Crystal  Space group  System  Method  Result  experiment
B2Ni3Sm  #191  -  PBEsol  density of states within about 0.2 eV of the Fermi level 1.595 states/eV per atom; spin polarisation near the Fermi level 67.30 %; largest spin moment on one atom 5.387 μB  -
Ru$_3$Ta  No. 139  same cell size and shape as TaAl$_3$  PBEsol  bulk modulus 203 GPa  -
Ni$_2$IrW  No. 139  -  PET-OMat-S (machine-learned potential)  volume 13.0 Å³/atom  -
C$_4$H$_5$NO$_3$  No. 19  at a pressure of 3 GPa  HSE06+D3  lattice constant a 5.155 Å; lattice constant b 6.798 Å; lattice constant c 11.86 Å; density 1.839 g/cm³; mean distance to the nearest neighbour 1.135 Å; shortest distance from H to its first shell of neighbours 1.008 Å  C4H5NO3 (P212121): a = 7.276, b = 7.67, c = 8.947 Å (295 K, diffraction, on the paper's own axes)